DFT (PBE) predicts that HfNiGe (Pnma, orthorhombic) has a lattice constant a of 6.517 Å, a lattice constant b of 3.873 Å and a lattice constant c of 7.321 Å. Measurements on it find a = 6.5, b = 3.81, c = 7.29 Å (quoted from experiment, on the paper's own axes).
PBE+U predicts that Ba2CrGaO5 (Imma, orthorhombic) has a lattice constant a of 5.858 Å, a lattice constant b of 15.27 Å and a lattice constant c of 5.990 Å.
DFT (PBE) predicts that RuSbAs (Pmn21, orthorhombic) (-2% biaxial strain in the (010) plane) has a lattice constant a of 3.061 Å, a lattice constant b of 6.557 Å, a lattice constant c of 5.636 Å, a density of 8.742 g/cm³, a mean distance to the nearest neighbour of 2.527 Å and a shortest distance from As to its first shell of neighbours of 2.465 Å. As measured, unstrained RuSbAs (loellingite, Pnnm) has a density of 8.45 g/cm³ (298 K).
DFT (PBE) gives LiLaPbP2 (Pmmm, orthorhombic) (+0.75% uniaxial strain along [100]) a lattice constant a of 4.111 Å, a lattice constant b of 4.164 Å, a lattice constant c of 6.511 Å, a density of 6.183 g/cm³, a mean distance to the nearest neighbour of 2.706 Å and a shortest distance from La to its first shell of neighbours of 3.138 Å.